Formula & Symmetry & System & Theory & Calculated energy gap [eV] & experiment \\
\hline
W8NbMo & P-1 & under biaxial strain of -4.5% in the (001) plane & HSE12s+SOC & 0.00 & - \\
Ba3Ca3Sr2Ta4O18 & P-6 & - & HSE06 & 5.41 & - \\
FeSi-type RuGe & - & - & LAK & 0.27 & band gap 0.15 eV (B20 cubic, ceramic, electrical resistivity) \\
NbNi8 & I4/mmm & - & PBEsol & 0.00 & - \\